* aluminum oxide (Al₂O₃) (space group P-3m1, no. 164): r2SCAN mean linear thermal expansion at 300 K in the full quasi-harmonic approximation by r2SCAN 4.2 10⁻⁶/K, share of the positive part of the expansion at 300 K that modes with a negative Grüneisen parameter cancel, by r2SCAN 4 % [lab value: Al2O3 (alpha, R-3c): linear thermal expansion coefficient = 8.5 10⁻⁶/K (polycrystal)]
* Ti3P-type Ta₃Ge, (210) surface: PBEsol surface energy 2.59 J/m²
* lanthanum scandium oxide (La₂Sc₂O₅) (space group Imma, no. 74): r2SCAN density 5.68 g/cm³, energy above competing phases 88 meV/atom, cohesive energy 6.81 eV/atom, states at Fermi level 0.04 per eV per atom
* ScHfCu4 (space group P4/mmm), (111) surface: PBEsol surface energy 1.82 J/m²
* zirconium telluride (Zr₃Te₄) (space group P-3m1, no. 164): r²SCAN+D4 bulk modulus 45 GPa
* lithium platinum telluride (LiPt₄Te₄) (space group R-3m, no. 166): r²SCAN+D4 net moment 0.00 μB per atom
* cesium tantalum sulfide (Cs₄Ta₂S₁₁) (space group Pca2₁, no. 29): HSE06 calculated band gap 2.66 eV
* silver sulfide (Ag₂S) (space group Pn-3m, no. 224): r²SCAN+rVV10 volume 25.7 Å³ per atom [lab value: Ag2S (P21/c): volume = 18.95 Å³/atom (diffraction)]
* ordered BiSb₀.₅As₀.₅ (space group Fd-3m, no. 227): HSE06, intrinsic part, bands filled at 300 K spin Hall conductivity in HSE06 1251 ħ/e S/cm, spin Hall conductivity in HSE06 with the spin along its own flow 0 ħ/e S/cm
* Fe₂VAl intermetallic (space group P4/mmm, no. 123): r2SCAN (remark: the magnetic order is undecided) largest atomic moment 0.38 μB, magnetisation 0.00 T, size of the spin polarisation at Fermi level 0.00 %, lead of parallel spins over the best other order -1 meV per magnetic atom
* Ni₈Ge₃O₁₆As (space group Pm, no. 6): r2SCAN energy of formation -1.40 eV per atom
* Be₈YbAs₂P₄ (space group Immm, no. 71), (107) surface: r2SCAN surface energy 0.53 J/m²
* Li4CuHgGe2 (space group P-4m2): r²SCAN+rVV10, from the optical spectrum plasma energy of the free electrons 5.40 eV
* strontium vanadium oxide (SrV₃O₉) (space group C222₁, no. 20): HSE06 calculated band gap 1.55 eV
* rhombohedral As₂Te₃: rev-vdW-DF2 energy of formation -0.01 eV per atom [lab value: As2Te3 (C2/m): formation enthalpy = -9 kcal/mol (298 K)]
* CrV2O4 (space group Imma): r²SCAN+U net moment 0.00 μB per atom
* potassium bismuth oxide (KBiO₃) (space group Cmcm, no. 63): HSE06 calculated least direct gap 2.10 eV, density 6.49 g/cm³, energy above competing phases 52 meV/atom
* GaZnGeN₃ (space group P2₁, no. 4), temperature: 300: Boltzmann equation in r²SCAN mean lattice thermal conductivity in r2SCAN at 300 K 76.0 W/(m K), lattice thermal conductivity in its worst direction at 300 K by the Boltzmann equation in r2SCAN 73.12 W/(m K), ratio of the best direction's lattice thermal conductivity to the worst's at 300 K by the Boltzmann equation in r2SCAN 1.11, mean width of the phonons, as a share of their frequency, at 300 K by the Boltzmann equation in r2SCAN 0.52 %, share of the lattice thermal conductivity that is tunnelling between modes at 300 K by the Boltzmann equation in r2SCAN 0.45 %
* rhenium oxide (ReO₂) (space group P4₂/mnm, no. 136), double counting: following, kelvin: 600, wavelength: 633: r²SCAN+DMFT at 600 K with no U on the anions, paramagnetic energy of the lowest plasmon by DMFT, for the best-conducting or the mean polarisation 3.63 eV
* rhenium boride (ReB₃) (space group P-6m2, no. 187), (0001) surface: r2SCAN work function 6.01 eV
* TlRh5S8 (space group P-1), temperature: 600, bands: hse06, doping: 19: Boltzmann transport with scattering in proportion to the density of states (r²SCAN's bands fitted to HSE06's, with spin-orbit coupling) Seebeck coefficient with 10¹⁹ electrons per cm³ at 600 K, with scattering in proportion to the density of states -342 μV/K, Seebeck coefficient with 10¹⁹ holes per cm³ at 600 K, with scattering in proportion to the density of states 406 μV/K
* LaSmCu2O4 (space group R-3m): HSE06 energy of formation -2.42 eV per atom
* Sn₂CdGeSe₄ (space group R3m, no. 160), (10-14) surface: r2SCAN surface energy 0.25 J/m²
* TlYS4 (space group I4/mcm): r²SCAN+rVV10 bulk modulus 53 GPa
* actinium gallium nitride (AcGaN₂) (space group P2₁2₁2₁, no. 19): r²SCAN, of the electrons alone, at long wavelengths birefringence 0.114, refractive index 2.702
* orthorhombic BeSiN₂ (space group Pna2₁, no. 33): r²SCAN+rVV10 net moment 0.00 μB per atom
* barium magnesium bismuth antimonide (Ba₂Mg₄Bi₃Sb) (space group P3m1, no. 156): r2SCAN bulk modulus 36 GPa
* Al₂MgO₄ spinel (space group Fd-3m, no. 227): a fit to the RPA's screening (on r²SCAN's bands) inverse range of the screening 1.47 Å⁻¹
* pre-perovskite TiPbO₃: HSE06 net moment 0.00 μB per atom
* Ba3MgTe2S3 (space group P63/m), (10-10) surface: r²SCAN+rVV10 surface energy 0.39 J/m²
* BeScAsS (space group P3m1, no. 156): r²SCAN+rVV10 bulk modulus 89 GPa
* Si₅As₂ (space group Cmcm, no. 63): r2SCAN bulk modulus 56 GPa